First-principles data

Q: What does DFT-HSE06 give for BaCa(CO3)2 (space group P21/m)?
A: The calculated least direct gap is 6.76 eV.

Q: What does r2SCAN+U give for manganese diiodide (MnI2) (space group I-42d)?
A: The volume is 41.9 Å³ per atom.

As measured, C2N2S (Pbca) has a volume of 18.88 Å³/atom (diffraction).
Q: What does r2SCAN+D4 give for C2N2S (space group Cm)?
A: The volume is 19.6 Å³ per atom.

Task: estimate the r2SCAN+rVV10 result for TlAgTeO3 (space group Iba2).
Answer: magnetic moment 0.00 μB per atom